compound  space group  case  method  remark  result  experimental value
FrFeF$_6$  R$\bar{3}$m  -  HSE06  -  formation energy -2.17 eV per atom  -
cubic antiperovskite Rb$_3$OBr  -  -  PBEsol  -  B$_0$ 19 GPa  -
Y$_3$Se$_2$SF$_3$  R32  -  optPBE-vdW  -  average volume per atom 18.2 A^3/atom  -
CaZr$_2$Co$_2$  I4/mmm  -  PET-OMat-S (machine-learned potential)  -  formation energy -0.10 eV per atom  -
Zn$_2$As  P4/nmm  -  PBEsol  -  density of states within about 0.2 eV of the Fermi energy 0.295 states/eV per atom; Drude plasma energy ħω_p averaged over directions 7.205 eV; Drude plasma frequency for light polarized in the basal plane 6.654 eV; unscreened plasma frequency along c 8.196 eV; mean ρ$_0$ × λ over crystal directions 10.44 10⁻¹⁶ Ω m²; ρ$_{0λ}$ within the basal plane 12.77 10⁻¹⁶ Ω m²  -
ordered Sn$_{0.25}$Ge$_{0.625}$Si$_{0.125}$  P3m1  +3% [0001] uniaxial strain  AM05  -  average volume per atom 26.1 A^3/atom  -
CdHg$_5$Se$_3$Te$_3$  P3m1  -  HSE06  -  calculated bandgap 0.00 eV  -
K$_2$YSbTe$_4$  P2/m  -  r²SCAN  doubtful  directionally averaged hole effective mass (harmonic mean) 0.533 m₀  -
Sr$_2$H$_3$Br  P$\bar{3}$m1  -  SOGGA  -  electron effective mass 0.48 m₀  -
Al6P2AsSb3  P3m1  -  PBEsol  -  average volume per atom 25.0 A^3/atom  -
Cs3Au2I  Immm  -3% uniaxial strain along [001]  PET-OMat-S (machine-learned potential)  -  lowest zone-center optical phonon frequency (negative if imaginary) 25.60 cm^-1  -
Pb3Sn3S4Se2  P3m1  +1% uniaxial strain along [0001]  PBEsol  -  lowest zone-center optical phonon frequency (negative if imaginary) 30.49 cm^-1  -
TiCoZn  Cmcm  -  MACE-MPA-0 (machine-learned potential)  without LO-TO splitting  maximum zone-center phonon frequency (no LO-TO splitting) 289 cm^-1  -
Mg$_2$Zn$_2$S$_3$Te  Amm2  -  HSE06  -  calculated minimum direct band gap 1.996 eV  -
Y$_2$S$_3$  C2/c  constrained to the Sc$_2$S$_3$ lattice  r²SCAN  -  nearest-neighbor distance averaged over all atoms 2.584 angstrom; Y-site bond length averaged over the 6 nearest neighbours 2.616 angstrom  -
Mo$_2$AlNi  Cmmm  -  MACE-MPA-0 (machine-learned potential)  -  average volume per atom 14.2 A^3/atom  -
TaCu$_2$  I4/mmm  -  vdW-DF-C09  without LO-TO splitting  maximum zone-center phonon frequency (no LO-TO splitting) 246 cm^-1  -
Ti2Ag5Au  Cmmm  -  SevenNet-l3i5 (machine-learned potential)  doubtful: the cell and its end members may not have kept one structure  excess enthalpy over a mechanical mixture of I4/mmm TiAu$_3$ and I4/mmm TiAg$_3$ -0.611 meV per atom  -
BaCrF$_6$  R$\bar{3}$m  pressure: 4 GPa  r2SCAN+rVV10  doubtful: the run may have ended in a false, metastable or unconverged electronic or spin state  density of states within about 0.2 eV of the Fermi energy 0.614 states/eV per atom  -
wolframite NiWO$_4$  -  -  HSE06  not the ground state; without LO-TO splitting  maximum zone-center phonon frequency (no LO-TO splitting) 915 cm^-1  highest zone-centre phonon 890 cm⁻¹ (wolframite, monoclinic P2/c, powder, Raman spectroscopy)
K$_2$SCl$_4$I$_2$  I4/m  -  PBEsol  -  average volume per atom 29.7 A^3/atom  -
MgCdHgS$_3$  Imm2  -  r²SCAN  -  electron effective mass 0.17 m₀  -
AgGaI4  I-4  -  PBEsol  -  lowest zone-center optical phonon frequency (negative if imaginary) 26.98 cm^-1; mean high-frequency relative permittivity 4.727; long-wavelength index of refraction (isotropic average) 2.174; n$_e$ − n$_o$ 0.077  -
TaMoPt$_2$  Cmmm  -  r2SCAN+SOC  -  calculated bandgap 0.00 eV  -